Calculated properties

| compound | space group | case | method | result | experiment |
|---|---|---|---|---|---|
| tetragonal MnAl2Si | P42/mnm | (100) surface, no spin | r²SCAN | surface energy 2.05 J/m2 | - |
| hydrophilite (calcium dichloride) | - | - | r²SCAN | volume 28.1 Å³/atom | volume = 28.09 Å³/atom (diffraction) |